Calculated properties

Crystal & Symmetry & Method & Remark & Enthalpy of formation [eV/atom] & lab value \\
\hline
tetragonal Al₄Ni₁₅ & #123 & GGA-PBEsol & - & -0.28 & - \\
hexagonal AlInTe₃ & #194 & r²SCAN & doubtful: it includes the strain energy of another functional's geometry & -0.29 & - \\
hexagonal Mn₂AsCl & #187 & GGA-PBE & - & -0.25 & - \\
hexagonal Al₆CuRu & #187 & GGA-PBEsol & doubtful: it includes the strain energy of another functional's geometry & -0.23 & - \\
cubic AlMn₃Co₄ & #229 & r²SCAN & - & -0.26 & - \\
L12 Pd₃Ti & - & GGA-PBE & - & -0.64 & Pd3Ti (P63/mmc): formation enthalpy = -260 kJ/mol \\
orthorhombic Ni₄PtCoFe₂ & #47 & GGA-PBEsol & - & -0.11 & - \\
rhombohedral Ru₄GeSi₃ & #146 & PET-OMat-S (machine-learned potential) & - & -0.51 & - \\
monoclinic Ga₆WTi & #12 & SevenNet-l3i5 (machine-learned potential) & doubtful: it relaxed to a cell whose proportions differ from the given one's by over 8% & -0.14 & - \\
orthorhombic SrSnO₃ (strontium tin oxide) & #74 & MACE-MPA-0+D3(BJ) (machine-learned potential) & - & -2.51 & - \\
trigonal WTaSSe₃ & #156 & r²SCAN & doubtful: it includes the strain energy of another functional's geometry & -0.84 & - \\
Cs2FBr & P4/mbm & LDA & - & -2.39 & - \\